Calculated properties

compound	symmetry	system	functional	remark	result	expt.
rutile MgF2	P42/mnm	(001) surface, 6.2 Å film	GGA-PBE	-	mean distance to the nearest neighbour 1.913 Å; distance between the film's outermost nuclei 4.756 Å; shortest distance between two atoms 1.891 Å	-
monoclinic GeSi3 (100)	P2/m, #10	slab thickness 19.2 Å, H-passivated	HSE06@PBE	-	calculated band gap 1.32 eV	-
orthorhombic Ag2Li2SO	Immm, #71	-	HSE	-	calculated band gap 2.16 eV	-
rhombohedral BiSbI6	R3, #146	free-standing 2D crystal, number of layers: 3	HSE06@PBE	-	calculated smallest direct gap 2.786 eV	-
hexagonal TaSiC2	P6_3mc, #186	As on the C site (AsC) (next to 3 Si and 1 Ta), 1 out of 16	GGA-PBE	-	density of states within about 0.4 eV of the Fermi level 0.344 states/eV per atom	-
hexagonal Mo2CSi	P-6m2, #187	-	GGA-PBEsol	-	volume 12.3 Å³/atom	-
monoclinic CrNiO4	C2/m, #12	free-standing 2D crystal, number of layers: 2	PBE+D3(BJ)	-	net moment 0.33 μB/atom	-
Fe3Ge	Pm-3m	(111) surface, 4.2 Å film	r²SCAN	-	net moment 2.05 μB/atom	-
BiSbSTe2	-	free-standing 2D crystal	GGA-PBEsol	doubtful	ionization energy 4.92 eV	-
trigonal GeSi2C2Sn (11-20)	P3m1, #156	5.3 Å thick film	r2SCAN+D3(BJ)-ATM	-	electron affinity 4.52 eV	-
orthorhombic ReWO6	Cmmm, #65	neutral O monovacancy (VO) (site 2 of 6), calculated in a cell of 24 atoms	r²SCAN	-	density of states within about 0.4 eV of the Fermi level 0.312 states/eV per atom	-
tetragonal PbNaKN2	P-4m2, #115	-	GGA-PBE	-	lattice constant a 4.101 Å; lattice constant c 6.443 Å; density 4.556 g/cm³; mean distance to the nearest neighbour 2.466 Å; mean distance from N to its 4 nearest neighbours 2.355 Å	-
6H-CdI2	P-3m1, #164	free-standing 2D crystal, number of layers: 4	PET-MAD-S 1.6+D3(BJ) (machine-learned potential)	-	cleavage energy 0.23 J/m2	-
rhombohedral Sn3ZrS8	R-3m, #166	As on the S site (AsS) (next to 3 Sn), 1 out of 16	GGA-PBEsol	-	substitution energy 1.73 eV	-
trigonal PtTiSe2Te2	P3m1, #156	free-standing 2D crystal, number of layers: 2	GGA-PBE	doubtful	work function 5.07 eV	-
orthorhombic SnHfO4 (100)	Cmmm, #65	13.4 Å thick film	GGA-PBEsol	-	electron affinity 5.93 eV	-
Si2GeN4	P21/m	(010) surface, 7.4 Å film	revPBE	doubtful: it includes the strain energy of another functional's geometry	surface energy 2.24 J/m2	-
orthorhombic Ni2GeSi	Pmm2, #25	-	GGA-PBEsol	doubtful: it includes the strain energy of another functional's geometry	energy of formation -0.36 eV/atom	-
CoIrPt4Ni2Si8	Cm	-	PW91	-	density of states within about 0.4 eV of the Fermi level 0.282 states/eV per atom	-
cubic LiF	Fm-3m, #225	-	HSE06@PBE	-	calculated widest gap near the Fermi level 11.54 eV; calculated gap between filled and empty levels 11.54 eV	band gap = 14.2 eV
cinnabar-type CdTe	-	-	Stillinger-Weber (force field)	-	volume 32.1 Å³/atom	CdTe (F-43m): volume = 34.01 Å³/atom (diffraction)
hexagonal PdCo (11-20)	P-6m2, #187	4.0 Å thick film	GGA-PBEsol	-	mean distance to the nearest neighbour 2.392 Å; distance between the film's outermost nuclei 2.744 Å; shortest distance between two atoms 2.164 Å	-
hexagonal Al2CO	P-6m2, #187	-	GGA-PBEsol	-	density 3.242 g/cm³; mean distance to the nearest neighbour 1.994 Å; mean distance from Al to its 4 nearest neighbours 2.004 Å	Al2CO (wurtzite type, P63mc): density = 3.09 g/cm³ (X-ray density, x-ray diffraction)
trigonal HgCd5S6	P3m1, #156	P on the S site (PS) (site 1 of 6), 1 out of 18	r²SCAN	-	substitution energy 2.67 eV	-
chalcopyrite AgInS2	I-42d	(110) surface, 4.2 Å film	GGA-PBE	-	electron affinity 4.09 eV	-
Ga2SeS	-	free-standing 2D crystal	HSE	-	calculated band gap 3.19 eV	-
rhombohedral BiNaF4 (11-20)	R-3m, #166	8.2 Å thick film	GGA-PBEsol	-	electron affinity 2.40 eV	-
monoclinic NiCoGeSi (100)	P2_1, #4	13.7 Å thick film	GGA-PBE	-	work function 4.68 eV	-
In3Ag2	-	thin film exposing the (0001) face, approx. thickness 12 Å, Sn instead of the outermost In	GGA-PBEsol	-	work function 4.21 eV	-
HfZrS2Se2	P3m1	As substituting for S (next to 3 Hf), 1 in 8	LDA	doubtful	net spin moment of the cell 0.287 μB; largest spin moment on one atom 0.079 μB	-
orthorhombic AlGa2As2Sb (010)	Imm2, #44	8.3 Å thick film	GGA-PBEsol	-	ionization energy 4.79 eV	-
GeSi11	P3m1	B substituting for Si (site 9 of 11), 1 in 44	GGA-PBE	-	calculated widest gap near the Fermi level 0.261 eV; calculated gap between filled and empty levels 0.000 eV	-